Simulation summary

compound & space group & system & method & remark & result & measured \\
\hline
In2BSb3 & P3m1 & - & r2SCAN & without LO-TO splitting & highest-frequency Γ mode without LO–TO splitting 543 1/cm & - \\
Ba2LaNbO6 & C2/m & +2% uniaxial strain along [010] & DD-RSH-CAM+SOC & - & calculated E$_{gap}$ 5.74 eV & - \\
Nb2CuSi2 & Immm & - & HSE06 & - & bulk modulus K 198 GPa & - \\
2H-tantalum diselenide & P6$_3$/mmc & +1.6% strain applied along the [1$\bar{1}$00] axis & rVV10 & - & N(E) within ~0.2 eV of E$_F$ 0.871 states/eV per atom; ΔE vs. the undeformed cell 2.249 meV per atom; σ$_{uniaxial}$ (tensile > 0) 1.977 GPa & - \\
tetragonal CuHg$_2$GaTe$_4$ & I$\bar{4}$2m & - & r²SCAN+D3(BJ)-ATM & - & formation energy -0.24 eV atom⁻¹ & - \\
tetragonal NbNiSi$_2$ & P4/nmm & - & HSE06 & - & frequency of the lowest Γ-point optical mode (negative values denote imaginary frequencies) 159.1 1/cm & - \\
tetragonal K$_2$NbO$_3$F & I4mm & - & PBEsol & - & static k value 99.8 & - \\
AgCuGa2O4 & P-6m2 & at 3 GPa & HSE06 & - & mean atomic volume 11.3 Å3/atom & - \\
tetragonal V$_2$Mn & I4/mmm & (110) plane strained biaxially by -0.5% & HISS & - & mean atomic volume 11.8 Å3/atom & - \\
SnPbGe3Si3 & Pm & +1.6% biaxial strain in the (001) plane & r2SCAN & without LO-TO splitting & highest-frequency Γ mode without LO–TO splitting 353 1/cm & - \\
cubic MgZrIrCo & F$\bar{4}$3m & - & r2SCAN & - & formation energy -0.48 eV atom⁻¹ & - \\
rhombohedral InSiTe$_3$ & R$\bar{3}$ & - & PET-OMAD-S+D3(BJ) (machine-learned potential) & - & Voigt–Reuss–Hill shear modulus 17.14 GPa; E$_{VRH}$ 44.66 GPa; elastic stiffness constant C$_{11}$ 77.34 GPa; elastic stiffness constant C$_{12}$ 25.72 GPa; elastic stiffness constant C$_{13}$ 24.42 GPa; elastic stiffness constant C$_{33}$ 46.04 GPa & - \\
rutile TiO2 & P42/mnm & - & LDA & - & mean atomic volume 10.1 Å3/atom & volume = 10.41 Å³/atom (diffraction) \\
tetragonal Hf$_2$CuNi$_3$Al$_2$ & P$\bar{4}$m2 & - & PET-OMat-S (machine-learned potential) & without LO-TO splitting & highest-frequency Γ mode without LO–TO splitting 288 1/cm & - \\
tetragonal RuNi$_3$Si$_2$ & P4mm & - & mBEEF & - & formation energy -0.47 eV atom⁻¹ & - \\
Nb2CuCS2 & P3m1 & -1% biaxial strain in the (11-20) plane & r2SCAN & without LO-TO splitting & highest-frequency Γ mode without LO–TO splitting 629 1/cm & - \\
Ta4CoSi & I422 & +1.6% uniaxial strain along [110] & PET-OMat-S (machine-learned potential) & - & mean atomic volume 16.0 Å3/atom & - \\
γ-silicon nitride & - & +3% strain applied along the [111] axis & GFN1-xTB (tight binding) & - & mean atomic volume 9.2 Å3/atom & unstrained Si3N4 (P63/m): volume = 10.42 Å³/atom (diffraction) \\
cubic La$_6$AlInC$_2$ & Fm$\bar{3}$m & - & r2SCAN & - & mean atomic volume 28.7 Å3/atom & - \\
orthorhombic CuPSe & Pnma & lattice fixed to that of CuPS & r2SCAN & - & N(E) within ~0.4 eV of E$_F$ 0.170 states/eV per atom & - \\
rhombohedral BaCuNiGa & R3m & lattice fixed to that of BaIrNiGa & r2SCAN & - & ⟨d$_{NN}$⟩ 2.617 Å; avg. NN distance at the Cu site (6 neighbors) 2.482 Å & - \\
trigonal Ge$_3$Sn & P$\bar{3}$m1 & - & PBEsol+SOC & - & formation energy 0.05 eV atom⁻¹ & - \\
tetragonal NiRhPt$_4$Al$_6$ & I4/mmm & - & HISS & - & mean atomic volume 13.8 Å3/atom & - \\
rhombohedral potassium niobate & R3m & - & r2SCAN & - & mean κ$_{lat}$ (T = 300 K) 9.325 W m-1 K-1; phonon thermal conductivity κ$_{ph}$ in the plane normal to c at 300 K 9.507 W m-1 K-1; c-axis component of the lattice thermal conductivity tensor at 300 K 8.961 W m-1 K-1; average lattice thermal conductivity of the isotopically pure crystal at 300 K 9.381 W m-1 K-1 & KNbO3 (orthorhombic, Amm2): thermal conductivity = 4 W/(m K) \\
hexagonal Mo$_4$InGeC$_2$ & P$\bar{6}$m2 & - & r2SCAN & - & electrical resistivity at 300 K 40.9 uOhm cm & - \\
tetragonal HfV$_2$N & P4/nmm & - & PBEsol+DMFT & - & largest persistent d-electron local moment in the paramagnet 0.436 Bohr magnetons; largest instantaneous d-shell magnetic moment 1.929 Bohr magnetons; ratio of the quasiparticle effective mass to the band mass 1.346 & - \\
tetragonal TlCuSe & P4/nmm & - & r²SCAN+rVV10 & - & formation energy -0.29 eV atom⁻¹ & formation enthalpy = -81.37 kJ/mol (298 K, EMF of cells with a Cu+ solid electrolyte) \\
tetragonal MgLaSn & I4/mmm & - & PBEsol & - & bulk modulus K 55 GPa & - \\
orthorhombic carbon dioxide (CO$_2$) & Ibam & - & r2SCAN & - & static k value 8.6 & CO2 (Pa-3): static permittivity = 2.12 (polycrystal, 96% dense, time-domain reflectometry) \\
tetragonal ZrTiNi$_2$Ge$_4$ & P4mm & - & MACE-MPA-0 (machine-learned potential) & - & Voigt–Reuss–Hill shear modulus 66.96 GPa; E$_{VRH}$ 168.9 GPa; elastic stiffness constant C$_{11}$ 202.2 GPa; elastic stiffness constant C$_{12}$ 89.42 GPa; elastic stiffness constant C$_{13}$ 90.93 GPa; elastic stiffness constant C$_{33}$ 136.0 GPa & - \\
LaScCu2O2Te2 & P4mm & - & PBEsol & - & mean atomic volume 18.1 Å3/atom & - \\
triclinic MgIn$_2$SeS$_3$ & P1 & +3.6% strain applied along the [100] axis & PBEsol & - & ΔE vs. the undeformed cell 2.187 meV per atom; σ$_{uniaxial}$ (tensile > 0) 0.802 GPa & - \\